We ran HSE06 hybrid DFT on Cl incorporated on the Br sublattice (Cl(Br)) in copper gallium bromide (CuGaBr₄) (I4̄) (on 1 of 20 sublattice sites) and found that its calculated widest gap near the Fermi level is 3.518 eV and its calculated gap between filled and empty levels is 3.518 eV.
When P substituting for Te in CrPd5Te (P4/mmm) (1 in 4) is calculated with DFT (PBEsol) (remark: not the ground state), the substitution energy is -0.53 eV.
We ran HSE06 hybrid DFT on the (010) face of indium mercury selenide (In₄HgSe₃) (Pmn2₁) (d_slab = 8.0 Å) and found that its calculated band gap is 0.83 eV.
We ran r2SCAN+D3(BJ) on a two-dimensional crystal of BiTeSe₄ (P1̄) (3-layer-thick film) and found that its density of states within about 0.2 eV of the Fermi level is 0.536 states/eV per atom.
We ran r2SCAN+D3(BJ)-ATM on Ag incorporated on the Cd sublattice (Ag(Cd)) in gamma-H₂CdO₂ (on 1 of 6 sublattice sites) (remark: doubtful) and found that its calculated widest gap near the Fermi level is 0.800 eV. Experimentally, H2CdO2 (P-3m1) has a band gap of 4.45 eV (nanostructure, 40 nm, optical absorption).
We ran r2SCAN meta-GGA on Nb₆Cr₂Sn intermetallic (Imm2) and found that its density of states within about 0.4 eV of the Fermi level is 0.999 states/eV per atom and its energy of mixing from Nb8Sn and Cr8Sn in the I4/mmm structure is 33.45 meV/atom.
When Co substituting for Ga (4-fold site) in Ca2Ga2O5 (Ima2) (25% Co) is calculated with Hartree-Fock, the calculated widest gap near the Fermi level is 12.34 eV and the calculated gap between filled and empty levels is 12.34 eV.
We ran SOGGA on a neutral Rh vacancy (next to 3 Rh and 5 Zn) in Sr2Rh5Zn5 (Pmmm) (24-atom cell, from the pure elements) (remark: doubtful: it includes the strain energy of another functional's geometry) and found that its defect formation energy is 1.37 eV.
We ran HSE12s on Ta incorporated on the Li sublattice (Ta(Li)) in rhombohedral LiNbO₃ (R3c) (on 1 of 14 sublattice sites) (remark: doubtful: the run may have ended in a false, metastable or unconverged electronic or spin state) and found that its calculated widest gap near the Fermi level is 4.154 eV, its calculated gap between filled and empty levels is 0.000 eV, its net spin moment of the cell is 2 μB and its largest spin moment on one atom is 0.358 μB. As measured, undoped LiNbO3 (R3c) has an optical gap of 3.8 eV (single crystal, onset of fundamental absorption, approximate).
We ran HSE06 hybrid DFT on a neutral Ir vacancy (V(Ir)) (site 3 of 3) in Ta₃Ir₅ intermetallic (Cmmm) (32-atom supercell) and found that its density of states within about 0.4 eV of the Fermi level is 0.471 states/eV per atom.
We ran HSE06 hybrid DFT on the (11-20) surface of β-Nb2C (P-31m) (10.8 Å film) (remark: doubtful: it includes the strain energy of another functional's geometry) and found that its surface energy is 3.51 J/m2.
When HfTiSn (P63/mmc) is calculated with r2SCAN meta-GGA, the lattice constant a is 4.900 Å, the lattice constant c is 5.771 Å, the density is 9.551 g/cm³, the mean distance to the nearest neighbour is 2.848 Å, the mean distance from Ti to its 11 nearest neighbours is 3.123 Å and the mean distance from Hf to its 11 nearest neighbours is 3.028 Å.